- CdTe (space group P6_3/mmc, #194), 4 GPa: vdW-DF2 reflectance at 589 nm 33.57 %, refractive index at 589 nm 3.555, extinction coefficient at 589 nm 0.811, refractive index at 193 nm 1.208, extinction coefficient at 193 nm 1.916; vs measured: CdTe (F-43m) at ambient pressure: refractive index 2.67 (infrared)
- HfCrRuAl (space group F-43m, #216), ε_biax = +2.4% in the (111) plane: HSE06 net magnetic moment 0.75 μB/atom
- ordered K0.25Rb0.75I (space group Cmmm, #65): r2SCAN (remark: without LO-TO splitting) highest zone-center phonon frequency 104 cm-1
- NaYCo4O8 (space group F-43m): r2SCAN (remark: doubtful) hole mass (harmonic mean over directions) 6.730 m_e
- ordered Cd0.5Zn0.5S (space group P4/mmm, #123): PET-OMAD-S (machine-learned potential) elastic constant C44 38.49 GPa, Poisson's ratio (Hill average) 0.290, longitudinal speed of sound in a polycrystal 4.972 km/s, transverse speed of sound in a polycrystal 2.705 km/s, elastic Debye temperature 343.1 K
- Mn3Cu3Se8 (space group R-3m), spins up-up-down: HSE06 (remark: doubtful: the result may owe much to the strain of another method's geometry) energy relative to the parallel start 85.70 meV per Mn atom
- In2ScB2N5 (space group Cm, #8), lattice fixed to that of In2AlB2N5: r2SCAN mean electron effective mass 0.41 m_e
- Zr3Ni4Zn2 (space group C2/m, #12): HSE06 density of states within about 0.2 eV of the Fermi level 0.401 states/eV per atom
- CaCu2Se2 (space group P-3m1): HSE06 volume 19.9 Å³/atom
- H2TeAsF5 (space group P2_1, #4): HSE06+D3(BJ) (remark: doubtful: the cells may differ in a second way, such as a distortion that only some of them made, so their differences needn't come from the stated change) calculated band gap 4.19 eV
- InAl4BAs6 (space group P3m1, #156): r2SCAN shear modulus (Hill average) 41.41 GPa, Young's modulus (Hill average) 105.1 GPa, elastic constant C11 129.8 GPa, elastic constant C12 50.33 GPa, elastic constant C13 39.56 GPa, elastic constant C33 165.4 GPa
- alpha-PbO2-type SnO2, uniaxially strained by +2.4% along [001]: r2SCAN volume 12.0 Å³/atom; vs measured: unstrained SnO2 (P42/mnm): volume 11.91 Å³/atom (diffraction)
- KNbS2 (space group P-6m2, #187): PBEsol calculated band gap 0.81 eV
- α-NiS, ε_biax = -2.25% in the (0001) plane: LDA density of states within about 0.2 eV of the Fermi level 0.631 states/eV per atom, energy relative to the unstrained cell 10.68 meV/atom, mean in-plane stress, positive in tension -6.191 GPa
- Co2ZrSi2 (space group I4/mmm, #139), -3% strain along [100], no Poisson relaxation: HSE06 density of states within about 0.2 eV of the Fermi level 0.279 states/eV per atom
- AgAlGeO4 (space group I-4, #82), ε_biax = +1.2% in the (001) plane: HSE06 calculated band gap 2.40 eV
- Sn7Ge4Pb (space group P3m1, #156): PET-OMat-S (machine-learned potential) elastic constant C44 19.43 GPa, Poisson's ratio (Hill average) 0.257, longitudinal speed of sound in a polycrystal 3.469 km/s, transverse speed of sound in a polycrystal 1.983 km/s, elastic Debye temperature 204.9 K
- Ti2TaVN2 (space group P4mm, #99), ε_biax = -1.5% in the (100) plane: HSE06 density of states within about 0.2 eV of the Fermi level 0.273 states/eV per atom
- Zr3Se (space group Cmcm, #63), uniaxially strained by +4.5% along [010]: r2SCAN longest distance from Se to its first shell of neighbours 3.109 Å, mean transverse strain -1.206 %
- V3NP (space group I4/mcm, #140): mBEEF (remark: doubtful: it includes the strain energy of another functional's geometry) formation energy -0.83 eV/atom
- ZrNiSi3 (space group Cmmm, #65): HISS+SOC density of states within about 0.2 eV of the Fermi level 0.158 states/eV per atom
- HfZrMo4O16 (space group C2): GLLB-SC calculated band gap 4.93 eV
- ordered Sn0.375Ge0.625 (space group P-43m, #215): r2SCAN density of states within about 0.2 eV of the Fermi level 0.044 states/eV per atom
- Sc3GaAl3N7 (space group R3m, #160): MS0 hole mass (harmonic mean over directions) 0.714 m_e
- Li3MoO3Cl3 (space group R3, #146): r2SCAN formation energy -1.98 eV/atom
- Li2UO4 (space group I4/mmm, #139): rVV10+U volume 14.3 Å³/atom; vs measured: Li2UO4 (Pnma): volume 11.73 Å³/atom (diffraction)
- AlB2-type NbB2 (space group P6/mmm): TM volume 9.1 Å³/atom
- VCo2Ga (space group P4/mmm, #123), P4/mmm ordering, 33% unlike pairs: PBEsol density of states within about 0.4 eV of the Fermi level 0.888 states/eV per atom, spin polarisation near the Fermi level 38.81 %, largest spin moment on one atom 0.837 μB
- ScBN2 (space group P3m1, #156), lattice fixed to that of AlBN2: r²SCAN+rVV10 density of states within about 0.4 eV of the Fermi level 0.691 states/eV per atom
- CsCrTe2 (space group R3m, #160), 1.5 GPa: PBEsol change in volume -3.713 %
- Y2Pt3PdSn2 (space group P3m1, #156): r²SCAN+SOC volume 20.1 Å³/atom
- TaIr2 (space group Fd-3m, #227): HSE06 density of states within about 0.2 eV of the Fermi level 0.979 states/eV per atom, shear modulus (Hill average) 130.0 GPa, Young's modulus (Hill average) 344.8 GPa, elastic constant C11 461.6 GPa, elastic constant C12 264.7 GPa, elastic constant C44 156.6 GPa